Calculations on Cs2Sr2(CO3)3 [I213] with DFT (PBEsol) yield an E_form of -2.16 eV per atom.

Calculations on VO2(OH) [Cc] with r2SCAN meta-GGA yield a ρ_calc of 3.58 g/cc, an E_compound − E_competing phases of 53 meV per atom and a cohesion energy of 5.10 eV per atom.

Calculations on MgAsH [Ama2] with r2SCAN meta-GGA yield an E_form of -0.37 eV per atom.

Calculations on Mg4Sb2O9 [P-3c1] with r2SCAN meta-GGA yield an electron density-of-states effective mass of 0.38 m_0, an effective electron mass mn* in the direction of lowest mass of 0.39 m_0, a heaviest principal electron mass of 0.39 m_0, an energy separation to the next conduction band at the CBM of 1.07 eV, a hole DOS mass of 9.57 m_0 and a smallest principal effective mass of holes of 1.84 m_0.

Calculations on SiS2 [P42/nmc] with r2SCAN+rVV10 yield an E_form of -0.70 eV per atom. When SiS2 (Ibam) is measured, the formation enthalpy is -250 kJ/mol (298 K, thermochemical tables).

Calculations on MgMnSeS [Pmm2] with HSE06 hybrid DFT yield a theoretical direct gap Eg^dir of 3.57 eV.

Calculations on fergusonite YNbO4 [C2/c] with r2SCAN meta-GGA yield a high-frequency dielectric constant of 4.47, a min ω_opt(Γ) of 131 1/cm, a highest Γ-point phonon frequency including LO–TO splitting of 845 1/cm and an average frequency of the IR-active modes of 194 1/cm.

With r2SCAN+rVV10, we obtain for Mg2Ti3CoBi3 [P63/mcm] a max. atomic moment of 1.07 Bohr magnetons, a volume magnetization μ0M of 0.06 T, an abs(P(EF)) of 23 % and a ferromagnetic stabilization energy relative to the lowest competing magnetic order of 17 meV per magnetic atom.